DFT results

| compound | space group | case | method | remark | result | lab value |
|---|---|---|---|---|---|---|
| L12 Pd3Fe | Pm-3m | - | PW91 | - | magnetization M 1.06 Bohr magnetons per atom | saturation moment per atom 0.975 μB (Cu3Au type (L1_2)) |
| CuPtWTi | P4mm | - | EAM (force field) | doubtful: it relaxed to a cell whose proportions differ from the given one's by over 8% | mean atomic volume 15.0 Å³/atom | - |
| Pt2ThGe2 | P4/nmm | ε_biax = +2% in the (001) plane, all other strains zero | r2SCAN+D3(BJ) | - | near-Fermi-level density of states (DOS, window half-width ≈ 0.2 eV) 0.374 states/eV per atom; energy difference ΔE with respect to the unstrained lattice 15.46 meV/atom; average in-plane normal stress (+ tensile, − compressive) 6.231 GPa | - |
| Hf2ZrS3Se3 | - | sheet | GGA-PBEsol | - | electron affinity 5.36 eV | - |
| Ru2Co3Au3 | P4mm | - | MACE-MPA-0 (machine-learned potential) | - | lowest zone-center optical phonon frequency (negative if imaginary) 63.38 cm-1 | - |
| SnSSe | - | sheet, uniaxial ΔL/L0 = +1.5% along the in-plane direction orthogonal to a shortest lattice vector | GGA-PBE | - | harmonic mean of the directional hole effective masses 0.381 m₀; energy difference ΔE with respect to the unstrained lattice 1.647 meV/atom; uniaxial stress as force per unit width (positive for tension) 0.867 N/m | - |
| W2NbTaS8 | Pm | - | PET-OMAD-S (machine-learned potential) | - | lowest zone-center optical phonon frequency (negative if imaginary) 82.94 cm-1 | - |
| tungsten mononitride | P63mc | - | r2SCAN+SOC | - | ΔHf -0.11 eV atom⁻¹ | WN (phase not stated): formation enthalpy -24 kJ/mol, or -0.124 eV/atom |
| K2SbNbO6 | P4/mmm | at 20 GPa | GGA-PBEsol | - | mean atomic volume 11.5 Å³/atom | - |
| V2MnCrO7 | C2 | - | GGA-PBEsol | - | ΔHf -2.15 eV atom⁻¹ | - |
| AlGa2PAs2 | P3m1 | -1.5% (11-20) biaxial strain | AM05 | - | harmonic mean of the directional hole effective masses 0.161 m₀ | - |
| Ti3SeS2 | Cm | uniaxial strain ∥ [100]: +1.6% | GGA-PBEsol | - | mean atomic volume 15.2 Å³/atom | - |
| GeSiO4 | I-4 | -1.2% (110) biaxial strain | revTPSS | doubtful | harmonic mean of the directional hole effective masses 4.438 m₀ | - |
| Al5GaN6 | P31m | +2% (11-20) biaxial strain | GW (G0W0 from PBEsol) | - | calculated band gap 4.88 eV | - |
| TiMg2SiO6 | R3 | uniaxial strain ∥ [0001]: -1.2% | GGA-PBEsol | - | mean atomic volume 9.4 Å³/atom | - |
| SnPtS4 | P3m1 | - | DFT-LDA | - | electron effective mass m* 0.53 m₀ | - |
| Ni2GeSi | Pmm2 | +1% (001) biaxial strain | GGA-PBEsol | - | lattice constant a 3.192 Å; b 3.245 Å; unit-cell parameter c 4.723 Å; crystal density 7.402 g/cc; nearest-neighbor distance averaged over all atoms 2.329 Å; shortest bond length from Ni to its first coordination sphere 2.302 Å | - |
| AlWCo4 | F-43m | - | GGA-PBEsol | - | crystal density 10.80 g/cc; nearest-neighbor distance averaged over all atoms 2.422 Å; lattice constant a 6.499 Å; mean distance d_avg of the 16 nearest atoms from the Al site 2.724 Å | - |
| Al4NiRu2Ir | Pmm2 | - | GGA-PBEsol | - | ΔHf -0.77 eV atom⁻¹ | - |
| Mg5Cd2O7 | C2/m | -3% biaxial strain in the (001) plane, other dimensions held | GGA-PBEsol | - | average in-plane normal stress (+ tensile, − compressive) -12.76 GPa | - |
| Mn3VP4O16 | Pm | - | PBE+U | - | mean atomic volume 12.2 Å³/atom | - |
| Zn2Be2STe3 | Cm | - | GGA-PBEsol | - | lattice constant a 13.11 Å; b 4.013 Å; unit-cell parameter c 6.974 Å; crystal density 5.174 g/cc; nearest-neighbor distance averaged over all atoms 2.329 Å; β angle of the conventional unit cell 99.50 ° | - |
| ZnMgSSe | R3m | - | RPBE | - | bulk modulus K 54 GPa | - |
| ZrHfGe2O8 | I-4 | -3% (001) biaxial strain | MACE-MPA-0+D3(BJ) (machine-learned potential) | - | energy difference ΔE with respect to the unstrained lattice 26.33 meV/atom; average in-plane normal stress (+ tensile, − compressive) -13.62 GPa | - |
| ZnMn2S3 | C2/c | - | GGA-PBEsol | not the ground state | ΔHf -0.47 eV atom⁻¹ | - |
| AsGa2BN4 | Pm | - | GGA-PBE | - | crystal density 5.494 g/cc; nearest-neighbor distance averaged over all atoms 1.772 Å; lattice constant a 5.209 Å; b 3.012 Å; unit-cell parameter c 5.436 Å; β angle of the conventional unit cell 94.69 ° | - |
| L12 GaPt3 | - | - | CHGNet 0.3.0 (machine-learned potential) | - | mean atomic volume 15.4 Å³/atom | GaPt3 (P4/mbm): volume 14.76 Å³/atom (diffraction) |
| TaGe2Sb | P3m1 | - | r2SCAN+D3(BJ) | - | mean atomic volume 24.3 Å³/atom | - |
| WSeTe | - | sheet, biaxial strain ε∥ = +1% | PET-OMat-S (machine-learned potential) | without LO-TO splitting | highest Γ-point phonon frequency 272 cm-1 | - |
| WZrN2 | P-3m1 | - | LAK | - | calculated band gap 0.00 eV | - |
| PbBa2As2 | Cmc21 | - | HSE06@PBE | - | calculated lowest direct band-gap energy E_dir 0.921 eV | - |
| CdZnSSe | P3m1 | +0.5% biaxial strain in the (0001) plane | HSE06@PBE | - | calculated band gap 1.99 eV | Cd0.5Zn0.5S0.5Se0.5 (wurtzite, P63mc): band gap 2.45 eV (film, 300 K, optical transmission) |